ordered In₀.₅Ga₀.₅Se₀.₅Te₀.₅ [P-6m2] by PET-MAD-S 1.6+D3(BJ) (machine-learned potential) => volume 29.7 Å³ per atom
titanium niobium oxide (TiNbO₄) [I4₁/a] by SevenNet-0 (machine-learned potential) => volume 10.5 Å³ per atom
gahnite (Al₂ZnO₄), +0.75% axial strain in the [111] direction by rigid-ion Morse (force field) => volume 9.4 Å³ per atom [measured: unstrained Al2ZnO4 (Fd-3m): volume 9.44 Å³/atom (diffraction)]
Pd₃Ag₃Sn₂ intermetallic [Pmm2] by PBEsol => volume 16.7 Å³ per atom
tantalum arsenide (TaAs) [I4₁md] by PBEsol => volume 17.1 Å³ per atom
gallium aluminum nitride (GaAl₅N₆) [R3] by PBEsol => volume 10.8 Å³ per atom
rhodium cobalt copper boride (RhCo₂Cu₂B₂) [Pbam] by PBE => volume 10.1 Å³ per atom
Pt2Ni6GeSi7 [Pm], -1% biaxial strain in the (001) plane by r2SCAN => volume 12.8 Å³ per atom
GeBi3SbTe7 [P3m1], +2.4% biaxial strain in the (0001) plane by r2SCAN+rVV10 => volume 33.8 Å³ per atom
titanium vanadium molybdenum nitride (Ti₂VMoN₄) [Cm], +3.6% (010) biaxial strain by PET-MAD-S 1.6 (machine-learned potential) => volume 9.8 Å³ per atom
vanadium tungsten silicide (VWSi₄) [Cmmm], -0.5% axial strain in the [100] direction by PET-OMAD-S (machine-learned potential) => volume 12.9 Å³ per atom
IrAgCu₄ intermetallic [Pm] by SevenNet-l3i5 (machine-learned potential) => volume 13.4 Å³ per atom
scandium aluminum gallium nitride (Sc₂Al₃GaN₆) [P4mm] by SevenNet-0 (machine-learned potential) => volume 9.8 Å³ per atom
copper iron vanadium oxide (CuFeV₄O₁₂) [P-1], -0.5% axial strain in the [100] direction by LDA => volume 11.9 Å³ per atom
ordered Ga₀.₇₅Al₀.₂₅N [P3m1], -1.5% axial strain in the [0001] direction by GFN1-xTB (tight binding) => volume 12.7 Å³ per atom
SnSi4C3Ge2 [P3m1] by GFN1-xTB (tight binding) => volume 16.0 Å³ per atom